Benchmark for HfSn (P213)

Volume: calculated: PBEsol 21.91 Å³/atom; WC 22.18 Å³/atom; r2SCAN+rVV10 22.19 Å³/atom; PET-MAD-S 1.6 (machine-learned potential) 22.3 Å³/atom; MACE-MPA-0 (machine-learned potential) 22.66 Å³/atom; r2SCAN 22.46 Å³/atom | measured: 21.88 Å³/atom (diffraction)
Lattice constant a: calculated: PBEsol 5.592 Å | measured: 5.594 Å (diffraction)